PBE+rVV10L predicts that a neutral N interstitial in rock-salt HfN [Fm-3m] (32-atom cell, N-rich) (remark: doubtful: it includes the strain energy of another functional's geometry) has a formation enthalpy of 2.49 eV.
LDA gives AuIn [Pm] a mean atomic volume of 20.5 Å³ per atom.
r2SCAN predicts that As substituting for Si (site 8 of 10) in Sn2GeSi5 [Cm] (1 in 30) (remark: doubtful) has a substitution energy E_sub of 0.23 eV.
r2SCAN+D3(BJ) gives a neutral tungsten-site vacancy (next to 3 S and 3 Se) in W2Mo3S3Se7 [Cm] (30-atom supercell, elemental reference states) a formation enthalpy of 5.87 eV.
PBE gives a neutral tellurium antisite on the sulfur site (site 4 of 4) in CdZn4S4Te [Cm] (30-atom supercell, elemental reference states) a formation enthalpy of 0.69 eV.
LDA predicts that an antimony dopant on a lead site (next to 1 Se and 5 Te) in Pb5SeTe4 [I4/mmm] (10% Sb substitution) (remark: doubtful) has a total spin magnetic moment of the cell of 0.125 μ_B and a maximum atom-resolved spin moment of 0.034 μ_B.
r2SCAN gives a neutral Sn-on-Ga antisite in Mn2GaAlSn2 [P4mm] (24-atom cell) an average outward relaxation of the first-neighbor shell around the defect of 0.076 Å and a maximum atomic displacement in the host lattice of 0.152 Å.
LDA gives hafnium titanate [Pc] (remark: doubtful: it includes the strain energy of another functional's geometry) an E_f of -3.69 eV per atom. Experiment gives HfTiO4 (orthorhombic alpha-PbO2 type, disordered, Pbcn) a formation enthalpy of -2034 kJ/mol, or -3.513 eV/atom (powder, 298 K, oxide-melt solution calorimetry with tabulated oxide enthalpies).
LDA predicts that an α-PbO2-type tin dioxide(001) slab [Pbcn] (5.3 Å thin film) (remark: doubtful: it includes the strain energy of another functional's geometry) has a surface energy of 1.64 J/m^2.
LDA predicts that Bi substituting for Mo in a sheet of MoTe2 (8.33% Bi) has a work function φ of 4.85 eV.
rev-vdW-DF2 predicts that a SnGe4Si(11-20) slab [P3m1] (H-capped slab of thickness 6.2 Å) has an E_vac − E_VBM of 4.83 eV.
TPSS predicts that a neutral Mg vacancy in MgZnF4 [Cmmm] (under -2% of biaxial strain in the (001) plane ({001} on the underlying tetragonal axes), 24-atom cell) has a maximum atom-resolved spin moment of 0.257 μ_B.
LDA gives a two-dimensional crystal of WSTe [P-3m1] (thickness of 5 layers) (remark: doubtful) an E_vac − E_VBM of 5.19 eV.
PBE+U predicts that iron(III) niobate [F222] has a maximum atom-resolved spin moment of 4.134 μ_B.
r2SCAN gives a Cu2As(100) slab [P4/nmm] (7.5 Å thin film) an avg. NN distance rNN of 2.406 Å, a film thickness (nucleus to nucleus) of 6.120 Å and a separation of the closest pair of atoms of 2.367 Å.
PBEsol predicts that a hexagonal PtPb(11-20) slab (6.5 Å thin film) has a theoretical bandgap energy of 0.00 eV.
PBE predicts that a WMo3(010) slab [Immm] (6.7 Å thin film) has a work function φ of 4.36 eV.
MACE-MPA-0 (machine-learned potential) predicts that SrPbZrRuO6 [I-4] has an ω_max(Γ) of the simulation cell of 715.3 cm-1 and an alloy formation enthalpy from the I4/m parent compounds Sr2ZrRuO6 and Pb2ZrRuO6 of 4.196 meV per atom.
r2SCAN predicts that an iron dopant on a copper site in S-phase MgCuAl2 (on 1 of 8 sublattice sites) has an electronic density of states near the Fermi level (within about 0.4 eV) of 0.342 states/eV per atom.
r2SCAN gives a thin film exposing the (100) face of AgCu2Sn (slab thickness of about 9 Å, indexed in the ordered cell, Sn atoms nearest the surface replaced with Ta) a work function φ of 4.71 eV.
BLYP predicts that half-Heusler TiFeSb (remark: doubtful: it includes the strain energy of another functional's geometry) has an E_f of -0.17 eV per atom.
WC gives indium bismuthide [P4/nmm] an electronic density of states near the Fermi level (within about 0.2 eV) of 0.270 states/eV per atom.
PBEsol gives a neutral carbon-site vacancy (next to 6 Zr) in Hf2Zr2C3N [R-3m] (32-atom supercell, elemental reference states) a formation enthalpy of 1.50 eV.
MACE-MPA-0 (machine-learned potential) predicts that a neutral indium-site vacancy (site 3 of 4) in In2AlN3 [P3m1] (36-atom supercell, elemental reference states) has a formation enthalpy of 5.41 eV.
PBE gives a CoCu(11-20) slab [P-6m2] (6.1 Å thin film) a work function φ of 3.90 eV.
PBEsol predicts that a selenium dopant on a bismuth site in InAlAsBi [R3m] (25% Se substitution) has a lattice constant a of 4.349 Å, a lattice parameter c of 21.48 Å, an average distance from the dopant site to its 4 nearest neighbors of 2.674 Å and a relative change in mean atomic volume of -1.829 %.
SevenNet-l3i5 (machine-learned potential) predicts that Na3LiNb4O12 [R3] has a compression modulus of 88 GPa.
PBE+D3(BJ) gives a two-dimensional crystal of TiVSe2Te2 [Pm] (layer number N = 1) (remark: doubtful) a work function φ of 4.64 eV.
PBE+D3(BJ) gives Bi substituting for Se (site 2 of 6) in Ta2Se3Te [P3m1] (1 in 18) a substitution energy E_sub of 1.72 eV.
PBEsol gives the (11-20) surface of SiGe [P-3m1] (4.0 Å film, hydrogen-capped) (remark: doubtful: it includes the strain energy of another functional's geometry) a surface energy γ relative to the bulk crystal and gas-phase H2 of 0.244 J/m^2.
r2SCAN+D3(BJ) predicts that a bromine dopant on a selenium site (site 3 of 3) in Ga4Se3S [Pm] (on 1 of 12 sublattice sites) has a lattice constant a of 6.448 Å, a cell length b of 3.718 Å, a lattice parameter c of 8.201 Å, an average distance from the dopant site to its 3 nearest neighbors of 2.637 Å and a relative change in mean atomic volume of -0.034 %.
PBE predicts that a PtCu2(100) slab [C2/m] (7.9 Å thin film) (remark: doubtful) has an electronic density of states near the Fermi level (within about 0.2 eV) of 0.550 states/eV per atom.